Mn1 O3 Tc1 in R-3 was studied in r²SCAN+U, where its energy above competing phases equals -12 meV/atom. Cu1 F12 Sr5 in Cmm2 was studied in r2SCAN meta-GGA, where its volume equals 16.2 Å³ per atom. Within r²SCAN+D4, Ag2PSe3 (silver hexaselenohypodiphosphate) in P312 is found to have a density of 5.71 g/cm³ and an energy above competing phases of 36 meV/atom. Within r2SCAN meta-GGA, Ag7 Cl11 Hg2 in C2/m is found to have a density of 5.24 g/cm³ and a cohesive energy of 2.42 eV/atom. Within GGA-PBE, CsRbS in F-43m is found to have a net moment of 0.00 μB per atom. Pd1 Rh1 Y2 in Fm-3m was studied in r2SCAN meta-GGA, where its energy of formation equals -0.88 eV per atom. Within GGA-PBE, F6 Re1 V1 in R-3 is found to have an energy of formation of -2.24 eV per atom. B2 MnNi in Pm-3m was studied in r2SCAN meta-GGA, where its energy of formation equals -0.29 eV per atom. Within r²SCAN+rVV10, C1 Cr2 F2 in P63mc is found to have a density of 4.83 g/cm³, an energy above competing phases of 60 meV/atom and a cohesive energy of 5.02 eV/atom. Ag2HgSnSe4 in Pmn21 was studied in GGA-PBE, where its net moment equals 0.00 μB per atom. CaP3 (calcium triphosphide) in P-1 was studied in r2SCAN meta-GGA, where its density equals 2.72 g/cm³, its energy above competing phases equals -25 meV/atom and its cohesive energy equals 3.81 eV/atom. Within DD-r²SCANH with spin-orbit coupling, scheelite-type calcium selenate is found to have a calculated band gap of 7.70 eV. Within r²SCAN+rVV10, vacancy-ordered double perovskite cesium hexaiodohafnate is found to have a net moment of 0.00 μB per atom. Within HSE06 hybrid DFT, Br1 Cu1 S1 Te1 in P21/c is found to have a calculated band gap of 2.03 eV. B2 Bi1 O6 Sb1 in P1 was studied in r2SCAN meta-GGA, where its volume equals 13.2 Å³ per atom. B7 Be1 in Cm was studied in r2SCAN meta-GGA, where its net moment equals 0.00 μB per atom. Within r²SCAN+U, K1 Ni1 O2 in C2/m is found to have an energy of formation of -1.25 eV per atom. Within r²SCAN+D4, imiterite (Ag2HgS2) in P21/c is found to have an energy of formation of -0.17 eV per atom. Within r²SCAN+U, Co2 Li3 O6 V1 in C2 is found to have a net moment of 0.00 μB per atom. NaCl-type caesium fluoride was studied in GGA-PBE, where its volume equals 28.6 Å³ per atom. Measurements on CsF (Fm-3m) find a volume of 27.11 Å³/atom (diffraction). La1 Mo1 N3 in R3c was studied in r²SCAN+rVV10, where its net moment equals 0.00 μB per atom. Heusler Ru2ZrSn was studied in GGA-PBE, where its net moment equals 0.00 μB per atom. Within r²SCAN+U, Mn1 Ni1 O5 P1 in C2/c is found to have an energy of formation of -2.10 eV per atom. In1 Pb3 Te4 in Fm-3m was studied in r²SCAN+rVV10, where its density equals 7.75 g/cm³, its energy above competing phases equals 33 meV/atom and its cohesive energy equals 3.19 eV/atom.